[DD-RSH-CAM] scheelite-type ScVO4 (I41/a): calculated largest eigenvalue gap in the neighborhood of the Fermi level = 5.076 eV, calculated energy gap between occupied and unoccupied states = 5.076 eV; vs observed: ScVO4 (I41/amd): optical gap = 3.49 eV (77 K, lowest band of the luminescence excitation spectrum)
[DFT-HSE06] LaSb6Y5 (C2/m): average DOS within approximately ±0.4 eV of the Fermi level = 0.101 states/eV per atom
[DFT (LDA)] CaO4Y2 (Fd-3m), lead at the yttrium position, 1 in 16: total spin moment per cell = 0.999 μB, maximum local spin moment = 0.216 μB
[DFT-HSE06] Ba4N2HBr (R-3m), neutral H vacancy, 32-atom cell: calculated largest eigenvalue gap in the neighborhood of the Fermi level = 0.960 eV, calculated energy gap between occupied and unoccupied states = 0.960 eV, total spin moment per cell = 1 μB, maximum local spin moment = 0.038 μB